GeAsSe, Ga_Ge (site 2 of 2) in a sheet, 1 in every 8 substituted by r2SCAN+rVV10 → calculated maximum gap around the Fermi energy 2.141 eV, calculated energy of the lowest unoccupied state relative to the highest occupied state 0.000 eV
SnSiO4 (#20), F_O (site 1 of 2), 1 in every 16 substituted by PBE → calculated maximum gap around the Fermi energy 1.808 eV, calculated energy of the lowest unoccupied state relative to the highest occupied state 0.570 eV
K2Ag2SeTe (#99), Va_K× (next to 4 Ag, 4 Se and 1 Te), supercell size: 24 atoms by PBEsol → calculated maximum gap around the Fermi energy 0.633 eV, calculated energy of the lowest unoccupied state relative to the highest occupied state 0.000 eV
SnSi4 (#12), Ga_Si (site 2 of 4), 1 in every 24 substituted by r²SCAN → calculated maximum gap around the Fermi energy 0.257 eV, calculated energy of the lowest unoccupied state relative to the highest occupied state 0.000 eV
Al4P3As (#160) by HSE03 → calculated maximum gap around the Fermi energy 1.825 eV, calculated energy of the lowest unoccupied state relative to the highest occupied state 1.825 eV
MgZnAl4O8 (F-43m) by PBE0@PBE → calculated maximum gap around the Fermi energy 7.136 eV, calculated energy of the lowest unoccupied state relative to the highest occupied state 7.136 eV
W2Se3Te (#164) by HSE06 → calculated maximum gap around the Fermi energy 0.914 eV, calculated energy of the lowest unoccupied state relative to the highest occupied state 0.914 eV
FeNbO4 (F222) by r²SCAN → calculated maximum gap around the Fermi energy 1.502 eV, calculated energy of the lowest unoccupied state relative to the highest occupied state 1.502 eV [experiment: FeNbO4 (alloy, Pbcn): band gap = 2.08 eV (photoelectrochemical spectral response)]
Mg3ZnO4 (#12), Cu_Zn, 1 in every 4 substituted by mBJ (remark: doubtful) → calculated maximum gap around the Fermi energy 2.207 eV
Ba3Hf2SnO9 (#123) by HSE06@PBE → calculated maximum gap around the Fermi energy 4.438 eV, calculated energy of the lowest unoccupied state relative to the highest occupied state 4.438 eV
Bi2FeAlO6 (#146), Pb_Bi (site 2 of 2), 1 in every 8 substituted by B3LYP (remark: not the ground state) → calculated maximum gap around the Fermi energy 2.569 eV, calculated energy of the lowest unoccupied state relative to the highest occupied state 0.000 eV, net spin magnetisation per cell 19 Bohr magnetons, largest local spin magnetic moment μ_spin 4.130 Bohr magnetons
rhombohedral bismuth ferrite (#161), F_i×, supercell size: 30 atoms by PBE0 → calculated maximum gap around the Fermi energy 1.931 eV, calculated energy of the lowest unoccupied state relative to the highest occupied state 1.931 eV, net spin magnetisation per cell 1 Bohr magnetons, largest local spin magnetic moment μ_spin 4.156 Bohr magnetons
Hf3ZrO8 (#121), Va_Hf× (site 1 of 2), supercell size: 24 atoms by r²SCAN → calculated maximum gap around the Fermi energy 4.139 eV, calculated energy of the lowest unoccupied state relative to the highest occupied state 0.000 eV
Pb3BrI5 (#156), Te_I (site 1 of 5), 1 in every 20 substituted by HSE03 → calculated maximum gap around the Fermi energy 2.093 eV, calculated energy of the lowest unoccupied state relative to the highest occupied state 0.082 eV, net spin magnetisation per cell 1 Bohr magnetons, largest local spin magnetic moment μ_spin 0.300 Bohr magnetons
K2TaNbO6 (#123), Va_O× (next to 2 Nb), supercell size: 30 atoms by LDA → calculated maximum gap around the Fermi energy 1.946 eV, calculated energy of the lowest unoccupied state relative to the highest occupied state 0.000 eV [experiment: undoped KTa0.5Nb0.5O3 (alloy): band gap = 3.6 eV]
niobium pentoxide (#59), Cl_O (next to 2 Nb), Cl doping level: 10% by r²SCAN → calculated maximum gap around the Fermi energy 2.186 eV, calculated energy of the lowest unoccupied state relative to the highest occupied state 0.000 eV [experiment: undoped Nb2O5 (amorphous): band gap = 3.4 eV]